Computed values

cubic Eu3In4Ni4 (I-43m, cubic) by PBEsol (remark: doubtful) -> mean density of states in a window of roughly ±0.4 eV centred on EF 1.565 states/eV per atom, spin polarisation in the vicinity of the Fermi level 60.31 %
δ-AuSn (P63/mmc), Bi substituting for Sn, 1 in 16 by r2SCAN (remark: doubtful) -> mean density of states in a window of roughly ±0.4 eV centred on EF 0.324 states/eV per atom
rhombohedral CGeSi2 (R3m, rhombohedral), B at the C position, on 1 of 7 sublattice sites by GFN1-xTB (tight binding) -> mean density of states in a window of roughly ±0.4 eV centred on EF 0.142 states/eV per atom
tetragonal B4Co4ScY (P4/mmm, tetragonal), neutral vacancy on the Sc sublattice, periodic cell with 40 atoms by PBE -> mean density of states in a window of roughly ±0.4 eV centred on EF 0.462 states/eV per atom
trigonal MoNbS4 (P-3m1, trigonal), As at the S position (site 4 of 4), 4.17% As-doped by GFN1-xTB (tight binding) -> mean density of states in a window of roughly ±0.4 eV centred on EF 0.620 states/eV per atom
hexagonal antiperovskite Ba3LiN by r2SCAN -> mean density of states in a window of roughly ±0.4 eV centred on EF 0.734 states/eV per atom
monoclinic C5Ta3Ti2 (C2/m, monoclinic), neutral vacancy on the Ta sublattice (site 1 of 2), periodic cell with 30 atoms by PW91 -> mean density of states in a window of roughly ±0.4 eV centred on EF 0.249 states/eV per atom
trigonal MoN4Nb2Ti (P3m1, trigonal), neutral Mo on the Nb site (site 2 of 2), periodic cell with 32 atoms by RPBE -> mean density of states in a window of roughly ±0.4 eV centred on EF 0.397 states/eV per atom
orthorhombic GePt2Si (Pmc2_1, orthorhombic), Sb at the Si position, with 12.5% antimony and +1% equibiaxial strain parallel to (001) in the ordered crystal's frame by PBEsol -> mean density of states in a window of roughly ±0.4 eV centred on EF 0.290 states/eV per atom
TaWN2 (Pmm2), neutral W-on-Ta antisite, 32-atom cell by r2SCAN+SOC -> mean density of states in a window of roughly ±0.4 eV centred on EF 0.383 states/eV per atom
fluorite-type CoSi2 (Fm-3m), Zn substituting for Co, 1 in 8 by PBE -> mean density of states in a window of roughly ±0.4 eV centred on EF 0.263 states/eV per atom
HfTiSi4 (Amm2), neutral Hf vacancy, 30-atom cell by r2SCAN -> mean density of states in a window of roughly ±0.4 eV centred on EF 0.242 states/eV per atom
rhombohedral IrRu (R-3m, rhombohedral) by r2SCAN -> mean density of states in a window of roughly ±0.4 eV centred on EF 0.889 states/eV per atom
trigonal C3Hf3N3TiZr2 (P31m, trigonal) by rev-vdW-DF2 -> mean density of states in a window of roughly ±0.4 eV centred on EF 0.325 states/eV per atom
orthorhombic Ge2SiSn (Pmn2_1, orthorhombic), Ga at the Sn position, on 1 of 8 sublattice sites by PBEsol -> mean density of states in a window of roughly ±0.4 eV centred on EF 0.097 states/eV per atom
tetragonal PdTe (P4_2/m, tetragonal) by PBEsol -> mean density of states in a window of roughly ±0.4 eV centred on EF 0.299 states/eV per atom
tetragonal Ag9AuIn2 (P4/mmm, tetragonal) by vdW-DF -> mean density of states in a window of roughly ±0.4 eV centred on EF 0.314 states/eV per atom
face-centered cubic In, substitutional Cd, on 1 of 27 sublattice sites by r2SCAN -> mean density of states in a window of roughly ±0.4 eV centred on EF 0.430 states/eV per atom
STe3TiW, free-standing 2D crystal by LDA -> mean density of states in a window of roughly ±0.4 eV centred on EF 0.582 states/eV per atom
CoAs (Pnma), Sn substituting for As, 1 in 16 by PBEsol -> mean density of states in a window of roughly ±0.4 eV centred on EF 0.595 states/eV per atom, total spin moment per cell 2.782 μB, largest local magnetic moment (spin contribution) 0.234 μB
monoclinic Ge3Sn2 (Cm, monoclinic) by PBEsol -> mean density of states in a window of roughly ±0.4 eV centred on EF 0.082 states/eV per atom
trigonal Ga2NP (P3m1, trigonal), Si at the Ga position (next to 1 N), 25% Si-doped by WC (remark: doubtful) -> mean density of states in a window of roughly ±0.4 eV centred on EF 0.192 states/eV per atom
tetragonal CoNb4Si (P4/mcc, tetragonal) by r2SCAN -> mean density of states in a window of roughly ±0.4 eV centred on EF 0.818 states/eV per atom
cubic PdSe2 (Pa-3, cubic) by revPBE -> mean density of states in a window of roughly ±0.4 eV centred on EF 0.580 states/eV per atom
GeFe2O4 (Fd-3m) by PBE -> mean density of states in a window of roughly ±0.4 eV centred on EF 0.484 states/eV per atom, spin polarisation in the vicinity of the Fermi level -98.62 %, largest local magnetic moment (spin contribution) 3.412 μB [experiment: ordered moment 4.05 μB (for Fe, the largest amplitude of a modulated moment, at 1.8 K, by neutron diffraction, on a powder)]
alpha-Sn by PBE -> mean density of states in a window of roughly ±0.4 eV centred on EF 0.099 states/eV per atom, maximum phonon frequency at Γ (simulation cell) 176.0 cm^-1
FeCoNi (I4mm) by PBE -> mean density of states in a window of roughly ±0.4 eV centred on EF 1.086 states/eV per atom, spin polarisation in the vicinity of the Fermi level -54.07 %, largest local magnetic moment (spin contribution) 2.511 μB
C15 Au2Na, Hf at the Na position, on 1 of 8 sublattice sites by r2SCAN -> mean density of states in a window of roughly ±0.4 eV centred on EF 0.349 states/eV per atom
GePb3C3Sn (Pmm2) by r2SCAN+rVV10 -> mean density of states in a window of roughly ±0.4 eV centred on EF 0.153 states/eV per atom
cubic Bi3Sr4 (I-43d, cubic) by r2SCAN (remark: doubtful) -> mean density of states in a window of roughly ±0.4 eV centred on EF 0.552 states/eV per atom
rhombohedral C3NTi4 (R-3m, rhombohedral) by PBEsol -> mean density of states in a window of roughly ±0.4 eV centred on EF 0.214 states/eV per atom
rhombohedral NbS4W (R3m, rhombohedral), neutral vacancy on the W sublattice, periodic cell with 24 atoms by PBE+D3(BJ) -> mean density of states in a window of roughly ±0.4 eV centred on EF 0.650 states/eV per atom